r2SCAN0 run on α-manganese sesquioxide in Pbca, No. 61 finished: spin magnetic moment of Mn = 3.40 μB; vs observed: ordered moment = 3.1 μB (for Mn, 2 K, neutron powder diffraction)
revPBE+D3 run on AlN in F-43m finished: TO phonon wavenumber at the Brillouin zone centre = 665 1/cm; vs observed: zone-centre TO phonon = 655 cm⁻¹ (zincblende)
r2SCAN+D4 run on Sr2Co2O5 in Ima2, No. 46 finished: formation enthalpy = -2.13 eV atom⁻¹
BLYP run on CsCl-type ScPt finished: formation enthalpy = -1.35 eV atom⁻¹; vs observed: formation enthalpy = -209.6 kJ/mol
HSE run on calcium tantalum oxynitride in Pmc2_1, No. 26 finished: calculated electronic band gap = 2.75 eV; vs observed: CaTaO2N (perovskite, Pnma): band gap = 2.4 eV
r2SCAN-L run on CdP4 in P21/c finished: lattice parameter a = 5.296 Å, lattice constant b = 5.176 Å, length of lattice vector c = 7.671 Å, interaxial angle β = 99.25 deg; vs observed: a = 5.27, b = 5.19, c = 7.66 Å (X-ray diffraction, on the paper's own axes)
r²SCAN run on rutile-type manganese(II) fluoride finished: lattice parameter a = 4.867 Å, length of lattice vector c = 3.294 Å; vs observed: a = 4.873 Å (rutile)
RPA run on quicklime, structure relaxed at the r²SCAN level finished: formation enthalpy = -3.24 eV atom⁻¹; vs observed: formation enthalpy = -635.5 kJ/mol (NaCl type)